DFT results

Formula & Symmetry & Case & expt. & Theory & Calculated electronic band gap [eV] \\
\hline
rubidium nickel selenide RbNi2Se2 & I4/mmm & - & band gap = 0 eV (metallic, no gap) & HSE06 hybrid DFT & 0.00 \\
CsIBr & I4/mmm & - & - & r2SCANh & 3.02 \\
CaPb2TeO6 & C2/c & - & - & DD-r2SCANH with spin-orbit coupling & 4.53 \\
cesium rubidium potassium antimonide CsRbKSb & F-43m & - & - & HSE06 hybrid DFT & 1.68 \\
ThSeS & P-62m & - & - & HSE06 hybrid DFT & 0.92 \\
anti-Th3P4-type La4Bi3 & - & - & band gap = 0 eV (anti-Th3P4 type, a metal, no gap) & r2SCAN meta-GGA & 0.00 \\
nickel iron tantalum oxide Ni2FeTaO6 & R3 & - & - & r2SCAN+U & 2.61 \\
potassium indium selenide KInSe2 & R-3m & spin-unpolarized & KInSe2 (C2/c): band gap = 2.71 eV (film, UV/visible spectroscopy) & r2SCAN+rVV10 & 1.69 \\